Task: estimate the DFT (r2SCAN) result for GaAl2N3 (Cmc21) (temperature: 300).
Answer: max. principal κL (300 K, BTE, r2SCAN) 113.34 W/mK, average lattice thermal conductivity κL at 300 K without isotope scattering (Boltzmann transport equation, r2SCAN) 113.81 W/mK, proportion of heat-carrying phonon scattering due to four-phonon interactions in an r2SCAN BTE calculation at 300 K 1.7 %, MFP below which phonons contribute 50% of κ_lat at 300 K (r²SCAN, BTE) 642.7 nm, aa component of the lattice thermal conductivity tensor at 300 K (BTE with r2SCAN force constants) 106.16 W/mK and κph(300 K) parallel to b from the Peierls–Boltzmann equation at the r²SCAN level 109.96 W/mK

Task: estimate the DFT (r2SCAN) result for GaDy3Te2 (C2/m) (temperature: 300) (remark: without scattering by electrons; metallic, and in good metals electrons carry most of the heat; the lattice part leaves out scattering by electrons, so may be too high).
Answer: max. principal κL (300 K, BTE, r2SCAN) 8.74 W/mK, average lattice thermal conductivity κL at 300 K without isotope scattering (Boltzmann transport equation, r2SCAN) 8.06 W/mK, aa component of the lattice thermal conductivity tensor at 300 K (BTE with r2SCAN force constants) 8.68 W/mK, κph(300 K) parallel to b from the Peierls–Boltzmann equation at the r²SCAN level 7.38 W/mK and lattice thermal conductivity along the c axis at 300 K (BTE, r2SCAN) 8.00 W/mK

Q: What does DFT (r2SCAN) give for chalcopyrite copper gallium telluride (temperature: 300)?
A: The max. principal κL (300 K, BTE, r2SCAN) is 11.79 W/mK, the average lattice thermal conductivity κL at 300 K without isotope scattering (Boltzmann transport equation, r2SCAN) is 12.00 W/mK, the proportion of heat-carrying phonon scattering due to four-phonon interactions in an r2SCAN BTE calculation at 300 K is 15.5 %, the MFP below which phonons contribute 50% of κ_lat at 300 K (r²SCAN, BTE) is 172.0 nm, the aa component of the lattice thermal conductivity tensor at 300 K (BTE with r2SCAN force constants) is 11.74 W/mK and the κph(300 K) parallel to b from the Peierls–Boltzmann equation at the r²SCAN level is 11.74 W/mK.
As measured, it has a thermal conductivity of 6.7 W/(m K) (300 K, less the electrons' part, lattice part).

Task: estimate the r2SCAN+rVV10 result for In2GeS (I-42d).
Answer: max. principal κL (300 K, BTE, r2SCAN) 8.62 W/mK

Q: What does r2SCAN+rVV10 give for Hg2Zn2Te3S (C2)?
A: The max. principal κL (300 K, BTE, r2SCAN) is 0.80 W/mK.

Task: estimate the DFT (r2SCAN) result for MgCa3Te4 (Cmmm).
Answer: max. principal κL (300 K, BTE, r2SCAN) 3.96 W/mK

Q: What does DFT (r2SCAN) give for Zn2SeS (R3m)?
A: The max. principal κL (300 K, BTE, r2SCAN) is 17.76 W/mK and the r2SCAN isotope effect P = (κ_pure − κ_nat)/κ_nat on the lattice thermal conductivity at 300 K is 5.1 %.

Task: estimate the r2SCAN+rVV10 result for CuGa3As2Te2 (C2) (temperature: 300).
Answer: max. principal κL (300 K, BTE, r2SCAN) 13.26 W/mK, average lattice thermal conductivity κL at 300 K without isotope scattering (Boltzmann transport equation, r2SCAN) 12.37 W/mK, four-phonon contribution to the total scattering rate of heat-carrying phonons at 300 K (dispersion-corrected r2SCAN) 9.8 %, MFP below which phonons contribute 50% of κ_lat at 300 K (r²SCAN, BTE) 139.3 nm, aa component of the lattice thermal conductivity tensor at 300 K (BTE with r2SCAN force constants) 12.95 W/mK and κph(300 K) parallel to b from the Peierls–Boltzmann equation at the r²SCAN level 11.49 W/mK

Task: estimate the r2SCAN+rVV10 result for stannite Cu2CdSiTe4 (I-42m).
Answer: max. principal κL (300 K, BTE, r2SCAN) 5.44 W/mK

Task: estimate the DFT (r2SCAN) result for BeCdSe2 (I-42d) (temperature: 300).
Answer: max. principal κL (300 K, BTE, r2SCAN) 7.67 W/mK, average lattice thermal conductivity κL at 300 K without isotope scattering (Boltzmann transport equation, r2SCAN) 7.41 W/mK, proportion of heat-carrying phonon scattering due to four-phonon interactions in an r2SCAN BTE calculation at 300 K 10.3 %, MFP below which phonons contribute 50% of κ_lat at 300 K (r²SCAN, BTE) 162.5 nm, aa component of the lattice thermal conductivity tensor at 300 K (BTE with r2SCAN force constants) 7.67 W/mK and κph(300 K) parallel to b from the Peierls–Boltzmann equation at the r²SCAN level 7.67 W/mK

Task: estimate the DFT (r2SCAN) result for Ti2Sc2O7 (C2/m).
Answer: max. principal κL (300 K, BTE, r2SCAN) 7.63 W/mK

Q: What does DFT (r2SCAN) give for zincospiroffite (Zn2Te3O8)?
A: The max. principal κL (300 K, BTE, r2SCAN) is 2.27 W/mK.

Q: What does r2SCAN+rVV10 give for Ga2AgAsTe2 (I-4m2)?
A: The max. principal κL (300 K, BTE, r2SCAN) is 3.06 W/mK.

Task: estimate the DFT (r2SCAN) result for ZnMg3S4 (P-43m).
Answer: max. principal κL (300 K, BTE, r2SCAN) 17.73 W/mK

Task: estimate the DFT (r2SCAN) result for GeMoO4 (C2/m) (temperature: 300) (remark: without scattering by electrons).
Answer: max. principal κL (300 K, BTE, r2SCAN) 35.12 W/mK, average lattice thermal conductivity κL at 300 K without isotope scattering (Boltzmann transport equation, r2SCAN) 31.96 W/mK, aa component of the lattice thermal conductivity tensor at 300 K (BTE with r2SCAN force constants) 27.30 W/mK, κph(300 K) parallel to b from the Peierls–Boltzmann equation at the r²SCAN level 35.12 W/mK and lattice thermal conductivity along the c axis at 300 K (BTE, r2SCAN) 29.38 W/mK

Task: estimate the DFT (r2SCAN) result for zirconium silicate (ZrSiO4) (I41/amd).
Answer: max. principal κL (300 K, BTE, r2SCAN) 24.08 W/mK